Ta4VW5 (P4/mmm) by r2SCAN -> mean atomic volume 16.3 Å^3/atom
stannite Cu2ZnSiTe4 (I-42m, #121), -3% isotropic strain within the (110) plane by GW (G0W0@r2SCAN) -> calculated band gap 0.58 eV [measured: unstrained Cu2ZnSiTe4 (tetragonal, I-42m): band gap 1.47 eV]
Y3CuAg2Al3 (P-62m) by PBEsol -> formation energy per atom -0.47 eV atom⁻¹
diniobium pentoxide (C2/m, #12), +1.12% shear deformation between [100] and [010] by HSE06 -> calculated band gap 4.13 eV [measured: unstrained Nb2O5 (phase not stated): band gap 3.4 eV (approximate)]
MoSn2S4Se2 (P-3m1, #164) by r2SCAN+rVV10 -> mean atomic volume 22.3 Å^3/atom
MgLa3N (Pmmm, #47) by r2SCAN+rVV10 -> density of states within about 0.2 eV of the Fermi energy 0.963 states/eV per atom
Al3NP2 (P3m1) by PET-OMat-S (machine-learned potential) (remark: without LO-TO splitting) -> highest phonon wavenumber at q = 0 (without LO–TO splitting) 657 cm^-1
Ti3GeO (Pm-3m, #221) by HSE06 -> density of states within about 0.2 eV of the Fermi energy 0.462 states/eV per atom, spin polarization P close to the Fermi level -4.27 %, maximum site-projected spin moment 0.843 Bohr magnetons
Sr2CN2Cl2 (P-3m1, #164) by r2SCAN -> mean atomic volume 23.6 Å^3/atom [measured: Sr2CN2Cl2 (C2/m): volume 20.98 Å³/atom (diffraction)]
Ir3Co4 (R3m, #160), -2% [1-100] uniaxial strain by r2SCAN -> density of states within about 0.2 eV of the Fermi energy 0.917 states/eV per atom, spin polarization P close to the Fermi level -38.44 %, maximum site-projected spin moment 2.015 Bohr magnetons
SrGa2As2 (P6_3/mmc, #194), same cell size and shape as SrGa2P2 by PBEsol -> incompressibility 85 GPa
InGa6As7 (R3, #146), same cell size and shape as InGa6P7 by r2SCAN -> direction-averaged hole mass mh (harmonic mean) 0.163 m_0
In2B2Sb3As (P3m1) by PET-OMat-S (machine-learned potential) (remark: doubtful: it includes the strain energy of another functional's geometry) -> formation energy per atom 0.34 eV atom⁻¹
anatase-type zirconium(IV) oxide by PBEsol -> formation energy per atom -3.52 eV atom⁻¹ [measured: ZrO2 (phase not stated): formation enthalpy -1101.3 kJ/mol (298 K)]
In2AsSb (P4/nmm, #129), initial space group P4/nmm by r2SCAN -> cell length a 5.743 Å, lattice parameter c 6.527 Å, density ρ 6.577 g/cm3, avg. NN distance rNN 2.802 Å, shortest distance between indium and a neighbouring atom 2.890 Å
NbIr2Al5 (I4/mmm, #139) by PBEsol -> incompressibility 166 GPa